Calculated properties

Within r2SCAN, Sr2GaSbO6 [I4/m] is found to have a heat of formation of -2.5 eV per atom.

antimony selenoiodide [Pnma, no. 62] was studied in r2SCAN+D4, where its heat of formation equals -0.4 eV per atom. Experiment gives it a formation enthalpy of -77.31 kJ/mol (powder, 298 K, electromotive force).

LiCuCN2 [Pccm] was studied in r2SCAN, where its heat of formation equals -0.2 eV per atom.

CsSrAu2Sb2 [P-3m1] was studied in r2SCAN+rVV10, where its heat of formation equals -0.7 eV per atom.

LiPdCu4 [P4/mmm] was studied in r2SCAN, where its heat of formation equals -0.1 eV per atom.

Rh2PtMgO6 [Cmmm, no. 65] was studied in r2SCAN, where its heat of formation equals -1.2 eV per atom.

Within r2SCAN+rVV10, layered antiperovskite Li7O2Br3 is found to have a heat of formation of -1.9 eV per atom.

CdLi2GeS4 [I-4, no. 82] was studied in vdW-DF3-opt2, where its heat of formation equals -0.9 eV per atom.

CaLaNi2N2 [P-4m2] was studied in r2SCAN, where its heat of formation equals -0.9 eV per atom.

Be2OsC6N6 [Immm, no. 71] was studied in PBEsol, where its heat of formation equals -0.1 eV per atom.

Within r2SCAN, Mn3Mg2Se3S2 [I4/mmm, no. 139] is found to have a heat of formation of -1.2 eV per atom.

Within r2SCAN, rock-salt lanthanum monotelluride [Fm-3m, no. 225] is found to have a heat of formation of -1.8 eV per atom. Experiment gives it a formation enthalpy of -279.2 kJ/mol (298 K, Knudsen effusion mass spectrometry).

Within r2SCAN, Sn2Ga2K [I4/mmm, no. 139] is found to have a heat of formation of -0.2 eV per atom.

AlAuSi [F-43m, no. 216] was studied in r2SCAN+rVV10, where its heat of formation equals -0.1 eV per atom.

dolomite-type MgSnB2O6 was studied in r2SCAN, where its heat of formation equals -2.5 eV per atom.

Within r2SCAN, Cd4Pt2Ba [P4_2/mnm, no. 136] is found to have a heat of formation of -0.5 eV per atom.

Au2Pd4YCa [P4/mmm, no. 123] was studied in r2SCAN, where its heat of formation equals -0.8 eV per atom.

Within r2SCAN, Ru3ThB2 [P6/mmm, no. 191] is found to have a heat of formation of -0.5 eV per atom.

chromium monophosphide [Pnma, no. 62] was studied in r2SCAN, where its heat of formation equals -0.6 eV per atom. Experiment gives it a formation enthalpy of -124 kJ/mol (give or take 0.044, at 298 K, by chemical transport).

Within r2SCAN, IrThP [P-6m2, no. 187] is found to have a heat of formation of -1.4 eV per atom.

Within r2SCAN+rVV10, AgGe2SbTe4 [R-3m, no. 166] is found to have a heat of formation of -0.1 eV per atom.

Within r2SCAN, LiN2 [P63/mmc] is found to have a heat of formation of -0.3 eV per atom.

LiNb2O5 [Cmcm] was studied in r2SCAN, where its heat of formation equals -2.8 eV per atom.

SnTl2O2 [R-3m, no. 166] was studied in rev-vdW-DF2, where its heat of formation equals -0.8 eV per atom.